Calculated properties

rhombohedral Sn3TiS8 (space group R-3m), uniaxial strain ε = +1% along [11-20] by HSE06 → computed E_g^dir 1.311 eV
t-hafnium(IV) oxide, under biaxial strain of +2.25% in the (001) plane by PBE → lowest optical phonon frequency at Γ (imaginary shown as negative) -72.10 cm-1
cubic titanium(IV) carbide by AM05 → enthalpy of formation -0.88 eV/atom [lab value: formation enthalpy -43.85 kcal/mol (cubic)]
GaAlNAs (space group Pmm2), on the lattice of GaAlNP by PBE → mean nearest-neighbour distance 2.073 Å, average nearest-neighbor distance at the 4-coordinate As site 2.350 Å
tetragonal Cu4Nb5Si4 (space group I4/m) by LDA → density of states within about 0.4 eV of the Fermi energy 0.352 states/eV per atom
cubic elemental ruthenium (space group Fm-3m) by MACE-MPA-0 (machine-learned potential) → longitudinal wave velocity of the polycrystalline aggregate 7.131 km/s, polycrystalline transverse sound velocity 4.238 km/s, Debye temperature from elastic constants 579.1 K [lab value: Ru (P63/mmc): Debye temperature 555 K (compiled low-temperature limit); Ru (hcp, P63/mmc): longitudinal speed of sound 6530 m/s, or 6.53 km/s (293 K), transverse speed of sound 3740 m/s]
orthorhombic InAgOSe (space group Pmm2) by LDA → density of states within about 0.2 eV of the Fermi energy 0.240 states/eV per atom, mean Fermi speed 4.130 10⁵ m/s
orthorhombic ordered Hf0.5Zr0.25Ti0.25O2 (space group C222), under biaxial strain of +1.2% in the (001) plane by PBE (remark: doubtful) → directionally averaged hole effective mass (harmonic mean) 2.050 m₀
rhombohedral ZnCs2S2O6 (space group R-3m) by MACE-MPA-0+D3(BJ) (machine-learned potential) → lowest optical phonon frequency at Γ (imaginary shown as negative) 76.36 cm-1
hexagonal TlFe3Te3 (space group P6_3/m) by HSE06 → maximum local spin moment 2.773 Bohr magnetons
NaCaLaBr6 (space group P312) by AM05 (remark: without LO-TO splitting) → highest Γ-point phonon frequency 172 cm-1
tetragonal zinc tin antimonide (space group I-42d) by SevenNet-0 (machine-learned potential) → atomic volume 32.6 Å³/atom
tetragonal ordered HfTa0.5Nb0.5C2 (space group I4/mmm) by PET-OMAD-S (machine-learned potential) → enthalpy of formation -0.87 eV/atom
Ni3PdGe4 (space group Pm) by r2SCAN → density of states within about 0.2 eV of the Fermi energy 0.314 states/eV per atom
orthorhombic ordered In0.5Ga0.5As0.5P0.5 (space group Pmm2) by PBE (remark: doubtful: the gap is so narrow that the bands may be crossed or inverted) → computed E_g 0.08 eV
γ-Zn3P2O8 by HSE06@PBE → computed E_g^dir 5.787 eV
cubic strontium zirconium trioxide, (111) biaxial strain, ε_∥ = +3%, ε_⊥ = 0 by PBEsol → computed E_g^dir 3.315 eV
MgCdZn2O4 (space group P3m1) by revPBE+D3(BJ) (remark: doubtful: it includes the strain energy of another functional's geometry) → enthalpy of formation -1.52 eV/atom
ZrWN (space group P3m1) by PBE → enthalpy of formation -0.63 eV/atom
Mn2Ni4InSb (space group R-3m), +1% biaxial strain in the (0001) plane by PBE → magnetic moment 1.05 μ_B/atom
monoclinic ZnMg2Cl6 (space group C2/m), under biaxial strain of +2% in the (001) plane by HSE06@PBE → computed E_g 5.90 eV
orthorhombic boron nitride (space group Fmm2), under biaxial strain of +1.5% in the (010) plane by HSE03 → computed E_g 4.33 eV [lab value: unstrained BN (h-BN, P63/mmc): band gap 5.9 eV (approximate)]
rhombohedral WHf4C5 (space group R-3m) by PBE → density of states within about 0.2 eV of the Fermi energy 0.200 states/eV per atom
orthorhombic barium metatitanate (space group C222_1), under biaxial strain of +1.6% in the (001) plane by PBEsol → computed E_g^dir 2.011 eV [lab value: unstrained BaTiO3 (tetragonal, P4mm): smallest direct gap 3.13 eV (single crystal, 298 K, from k^2 extrapolation, optical absorption edge)]
monoclinic Al3GaIn2N6 (space group Cm), under biaxial strain of -1.5% in the (001) plane by PBE → maximum distance from In to its first-shell neighbors 2.185 Å, strain perpendicular to the (001) plane 1.117 %
tetragonal nickelous oxide (space group P4/nmm), with the lattice vectors of SnO by rev-vdW-DF2 → density of states within about 0.4 eV of the Fermi energy 0.893 states/eV per atom, spin polarisation near the Fermi level -44.79 %, maximum local spin moment 0.912 Bohr magnetons [lab value: unstrained NiO (Fm-3m): ordered moment 1.698 μB (for Ni, 300 K, neutron powder diffraction)]
trigonal ordered GaP0.5Sb0.5 (space group P3m1), with the lattice vectors of In2PSb by PET-OMAD-S (machine-learned potential) → bulk modulus B_0 19 GPa
Al2PSb (space group P3m1) by LDA (remark: without LO-TO splitting) → highest Γ-point phonon frequency 417 cm-1
trigonal ordered In0.5Ga0.5S0.5Se0.5 (space group P3m1), under biaxial strain of +2.4% in the (0001) plane by PBE+D3(BJ) → atomic volume 26.2 Å³/atom
tetragonal Bi2SnTe4 (space group I-4m2), uniaxial strain ε = +1% along [001] by PBEsol → computed E_g 0.00 eV
C40 CrSi2 (space group P6222) by PBE → directionally averaged hole effective mass (harmonic mean) 1.095 m₀ [lab value: hole mass 3.2 m_e (C40, density-of-states)]
tetragonal Fe2LaSrO6 (space group P4/mmm), alternating spin-up and spin-down (001) planes by PBEsol (remark: doubtful) → density of states within about 0.2 eV of the Fermi energy 0.663 states/eV per atom, E − E_FM (reference started ferromagnetic) 185.0 meV per Fe atom